When Nb2CoB2 [P4/mbm] is calculated with r2SCAN, the maximum local magnetic moment is 1.70 Bohr magnetons, the spontaneous magnetization is 0.42 T, the modulus of the electron spin polarization P(E_F) is 6 % and the lowest energy among non-FM spin configurations, referenced to FM is 19 meV per magnetic atom.

We ran r2SCAN on RbAu4In6 [P-6m2] and found that its crystallographic density D_x is 9.99 g/cm³, its energy relative to competing phases is 3 meV/atom, its energy of cohesion is 2.95 eV atom⁻¹ and its N(E_F) is 0.32 per eV per atom.

When triclinic Sn2Fe3F13 [P-1, #2] is calculated with PBE, the calculated band-gap energy is 0.90 eV.

When hexagonal SnScLi [P6_3/mmc, #194] is calculated with r2SCAN, the mean atomic volume is 20.3 Å^3/atom.

When SmMg3Tl2 [C2/m] is calculated with r2SCAN (remark: 4f levels left out), the calculated band-gap energy is 0.00 eV.

When orthorhombic CsSi (cesium monosilicide) [Cmcm, #63] is calculated with r2SCAN, the crystallographic density D_x is 3.49 g/cm³, the energy relative to competing phases is 181 meV/atom, the energy of cohesion is 2.66 eV atom⁻¹ and the N(E_F) is 0.57 per eV per atom.

When monoclinic Ni11P2 [C2/m, #12] is calculated with PBE, the calculated band-gap energy is 0.00 eV.

When tetragonal Pt4La3Ge4 [P-4m2, #115] is calculated with r2SCAN, the E_f is -1.09 eV atom⁻¹.

When monoclinic LuTaO4 (lutetium tantalate) [P2_1, #4] is calculated with HSE06, the mean atomic volume is 11.2 Å^3/atom. When LuTaO4 (P2/c) is measured, the volume is 11.92 Å³/atom (diffraction).

When monoclinic Ca3Na2Sb4 [P2_1, #4] is calculated with r2SCAN+rVV10, the net spin moment is 0.00 μB/atom.

We ran r2SCAN+D4 on monoclinic C6N4Cl4 [C2/m, #12] and found that its net spin moment is 0.00 μB/atom.

We ran r2SCAN on B2O3 [Cc] and found that its crystallographic density D_x is 3.22 g/cm³, its energy relative to competing phases is 88 meV/atom and its energy of cohesion is 6.64 eV atom⁻¹. Measurements on B2O3 (amorphous, vitreous) find a density of 1.8766 g/cm³ (273 K). Measurements on B2O3 (phase not stated) find a cohesive energy of 754.43 kcal/mol (single crystal, atomization enthalpy at 298.15 K).

We ran optB86b-vdW on HgSnF8 [P-1] and found that its net spin moment is 0.00 μB/atom.

We ran r2SCAN on triclinic Ta3O4 [P-1, #2] and found that its calculated band-gap energy is 1.32 eV.

We ran PBE on κ-AlFe3C [Pm-3m, #221] and found that its mean atomic volume is 10.5 Å^3/atom.

When rhombohedral Rh3YLi2O8 [R-3m, #166] (double counting: following, kelvin: 600) is calculated with PBEsol+DMFT at 600 K, the relative DMFT spectral weight of the magnetic ions at the poorer gap edge (taken as 0 for no gap or a gap set by a wide band) is 0.0 %.

We ran r2SCAN on Be2MoSi2N5 [P3m1] and found that its E_f is -0.97 eV atom⁻¹.

When orthorhombic FeMnRbCl6 [Pmmm, #47] is calculated with r2SCAN+U+rVV10, the calculated smallest direct band-gap energy E_g,dir is 1.75 eV.

We ran r2SCAN+U+rVV10 on rhombohedral Mn2SrO4 [R-3m, #166] and found that its E_f is -2.30 eV atom⁻¹.

We ran r2SCAN+rVV10 on hexagonal Bi2InCa3Ba3 [P-62m, #189] and found that its maximum local magnetic moment is 0.07 Bohr magnetons, its spontaneous magnetization is 0.03 T, its modulus of the electron spin polarization P(E_F) is 93 % and its lowest energy among non-FM spin configurations, referenced to FM is 17 meV per magnetic atom.

We ran r2SCAN+U on monoclinic FeSiF6 [C2, #5] and found that its maximum local magnetic moment is 3.51 Bohr magnetons, its spontaneous magnetization is 0.00 T and its lowest energy among non-FM spin configurations, referenced to FM is -1 meV per magnetic atom.

When BaSrNbMoO6 [F-43m] is calculated with r2SCAN, the spontaneous magnetization is 0.00 T, the modulus of the electron spin polarization P(E_F) is 0.0 % and the lowest energy among non-FM spin configurations, referenced to FM is -183.6 meV per magnetic atom.

We ran r2SCAN+rVV10 on tetragonal TaBa2O3N [I4mm, #107] and found that its E_f is -2.74 eV atom⁻¹.

When orthorhombic Zn2BaSb2 [Pnma, #62] is calculated with r2SCAN, the mean atomic volume is 27.9 Å^3/atom.